DFT results

When Mn7Ge (Fm-3m) is calculated with r²SCAN, the formation enthalpy is 0.10 eV per atom.

We ran PET-OMat-S (machine-learned potential) on Ti6W5Al (Immm) (-3% uniaxial strain along [100]) and found that its ΔE vs. the undeformed cell is 4.024 meV/atom and its applied uniaxial stress (σ > 0 for tension) is -2.636 GPa.

We ran HSE06 on AlAu$_2$GaSe$_4$ (I$\bar{4}$, No. 82) and found that its computed bandgap energy is 0.76 eV.

When Au$_3$CoIn$_4$ (P$\bar{3}$m1, No. 164) is calculated with OFR2 (remark: doubtful: it includes the strain energy of another functional's geometry), the formation enthalpy is -0.17 eV per atom.

We ran PBEsol on Pd$_7$Ta (I4/mmm, No. 139) and found that its formation enthalpy is -0.34 eV per atom.

When GeNi (P2$_1$3, No. 198) is calculated with MACE-MPA-0 (machine-learned potential), the cell volume per atom is 13.0 Å^3/atom. As measured, GeNi (Pnma) has a volume of 13.40 Å³/atom (diffraction).

We ran r²SCAN on MnPt$_9$Y$_2$ (I4/mmm, No. 139) (with the lattice vectors of Sc$_2$MnPt$_9$) and found that its DOS within ~0.4 eV of E$_F$ is 0.675 states/eV per atom, its spin polarisation near the Fermi level is 9.46 % and its maximum atom-resolved spin moment is 4.202 μ_B.

We ran MACE-MPA-0 (machine-learned potential) on Ti3Mn2Pd (P4/mmm) and found that its cell volume per atom is 13.9 Å^3/atom.

We ran PET-OMAD-S (machine-learned potential) on PbSeTeZn (P3m1, No. 156) and found that its single-crystal elastic constant C11 is 57.31 GPa, its single-crystal elastic constant C12 is 21.91 GPa, its single-crystal elastic constant C13 is 14.04 GPa, its single-crystal elastic constant C33 is 43.30 GPa and its single-crystal elastic constant C44 is -12.14 GPa.

When GaS$_3$Sc$_3$Se$_3$ (R3, No. 146) is calculated with PBEsol, the effective mass of electrons is 0.89 m₀.

We ran r²SCAN on MnFe2PdPt2 (P4mm) (on the lattice of MnFe2PdNi2) and found that its single-crystal elastic constant C13 is 300.1 GPa, its single-crystal elastic constant C33 is 456.4 GPa, its single-crystal elastic constant C44 is 174.6 GPa, its maximum atom-resolved spin moment is 3.837 μ_B, its ν (Hill average) is 0.333 and its speed of sound (longitudinal, polycrystalline) is 5.913 km/s.

We ran LDA on CrCu$_2$Pt$_9$ (P4/mmm, No. 123) (remark: doubtful: it includes the strain energy of another functional's geometry) and found that its formation enthalpy is -0.13 eV per atom.

We ran B1WC on MgN$_2$Ti (R$\bar{3}$m, No. 166) and found that its computed bandgap energy is 1.39 eV.

When FeO$_4$Se (Cmcm, No. 63) is calculated with CHGNet 0.3.0 (machine-learned potential) (remark: not the ground state; doubtful: it relaxed to a cell whose proportions differ from the given one's by over 8%; without LO-TO splitting), the maximum zone-center phonon frequency (no LO-TO splitting) is 700 cm⁻¹.

When ZrSi2 (Cmcm) is calculated with mTASK, the DOS within ~0.2 eV of E$_F$ is 0.197 states/eV per atom.

When HSScSe (Cmc2$_1$, No. 36) is calculated with r²SCAN0, the computed E$_g$ (direct) is 3.511 eV.